Computed values

Calculations on Rb2CaMgAs2 (P-4m2, No. 115) with DD-RSH-CAM yield a calculated band gap of 2.00 eV.
As measured, unstrained WB (I41/amd) has a volume of 10.27 Å³/atom (diffraction). Calculations on β-tungsten monoboride (Cmcm, No. 63) ((001) plane strained biaxially by +1.2%) with r²SCAN yield a volume of 10.5 Å³ per atom.
Calculations on FeNi5 (P-62m, No. 189) with SevenNet-0 (machine-learned potential) yield a lowest optical phonon at the zone centre (negative if imaginary) of 135.9 cm⁻¹.
Calculations on InAlS2 (I-42d, No. 122) with GGA-PBEsol yield a mean electron mass of 0.34 electron masses.